DFT results

formula & space group & theory & rigidity modulus [GPa] & Young's modulus E [GPa] & expt. \\
\hline
Ag$_5$CdSi & P4/mmm, #123 & r²SCAN & 27 & 74 & - \\
HfSnC$_6$ & P6$_3$mc, #186 & r²SCAN & 14 & 37 & - \\
HfO$_2$ (hafnium(IV) oxide) & Pmn2$_1$, #31 & r²SCAN & 103 & 271 & HfO2 (P21/c): shear modulus = 109.2 GPa (powder, sonic resonance at room temperature); HfO2 (monoclinic, P21/c): Young's modulus = 240 GPa (298 K) \\
Cu2ZnO2 & P41212 & r²SCAN & 26 & 73 & - \\
Cu$_2$Ta$_4$O$_{11}$ & C2/c, #15 & PBEsol & 58 & 159 & - \\
CsSrAsSe$_4$ & P2$_1$, #4 & r²SCAN+rVV10 & 9 & 22 & - \\
KNaCu$_6$S$_4$ & Cm, #8 & r²SCAN+rVV10 & 20 & 53 & - \\
RuGaAl & P4/mmm, #123 & r²SCAN & 120 & 295 & - \\
Co$_4$B$_6$O$_{13}$ & I$\bar{4}$3m, #217 & r²SCAN+U & 94 & 243 & - \\
GaRuO$_4$ & Cmmm, #65 & r²SCAN & 89 & 232 & - \\
W$_2$Tc$_5$Ge$_2$ & P3m1, #156 & PBEsol & 91 & 247 & - \\
LaNiRuP2 & I-4m2 & r²SCAN & 43 & 114 & - \\
Ba3Lu2Y2O9 & R3 & r²SCAN & 52 & 135 & - \\
Pb$_2$ThS$_4$ & I$\bar{4}$2d, #122 & r²SCAN & 15 & 43 & - \\
Ba$_3$Mg$_6$Bi$_5$Sb & P$\bar{3}$m1, #164 & r²SCAN & 25 & 60 & - \\
PtTe6 & R-3 & r²SCAN+rVV10 & 21 & 56 & - \\
BaAlGe & P$\bar{6}$m2, #187 & r²SCAN+rVV10 & 39 & 93 & - \\
Tl5VO5 & P21 & r²SCAN+rVV10 & 10 & 27 & - \\
Mn$_2$CoSn & Imm2, #44 & r²SCAN & 42 & 111 & - \\
MgW$_6$O$_{12}$ & R$\bar{3}$, #148 & r²SCAN & 86 & 211 & - \\
Si$_8$H$_3$Br$_3$ & P6$_3$, #173 & r²SCAN & 22 & 51 & - \\
CuBe4CoO6 & P-3m1 & r²SCAN+U & 119 & 301 & - \\
AuBe$_2$ & Fd$\bar{3}$m, #227 & r²SCAN & 85 & 216 & - \\
Ti$_6$NbCN$_6$ & R3m, #160 & r²SCAN & 196 & 480 & - \\
MgB2S4 & Imma & r²SCAN & 19 & 50 & - \\
La$_4$Ti$_3$O$_{12}$ & R$\bar{3}$, #148 & r²SCAN & 78 & 202 & - \\
Lu$_2$Mo$_2$O$_7$ & I4$_1$/a, #88 & r²SCAN+U & 93 & 241 & - \\
RbNbO$_3$ (rubidium niobate) & P4mm, #99 & r²SCAN & 32 & 83 & - \\
YGeSi & Cmcm, #63 & r²SCAN & 54 & 132 & - \\
Hf$_2$TiWAl$_3$ & P6mm, #183 & r²SCAN & 101 & 247 & - \\
Sc$_5$O$_4$ & P$\bar{3}$m1, #164 & r²SCAN & 92 & 231 & - \\
Rb$_2$KBa$_2$W$_2$O$_8$(AsO$_4$) & P$\bar{1}$, #2 & r²SCAN & 14 & 35 & - \\